DFT results

PET-OMat-S (machine-learned potential) predicts that ordered Sn0.5Ge0.5C3 in P-42m has a volume of 9.6 Å³/atom.

PET-OMat-S (machine-learned potential) gives a free-standing 2D crystal of Sb2SeTe2 (+3% in-plane biaxial strain) an energy relative to the unstrained cell of 12.07 meV/atom and a mean in-plane stress, positive in tension of 1.931 N/m.

PBE predicts that C16 Zr2Ni (+1% biaxial strain parallel to (001)) has a volume of 18.6 Å³/atom. When unstrained Zr2Ni (I4/mcm) is measured, the volume is 18.32 Å³/atom (diffraction).

PBE+D3(BJ) predicts that SnMgO2 in P4mm has a density of 4.248 g/cm³, a mean distance to the nearest neighbour of 2.057 Å, a lattice constant a of 3.864 Å, a lattice constant c of 4.581 Å and a mean distance from the Mg site to its 4 nearest neighbours of 2.003 Å.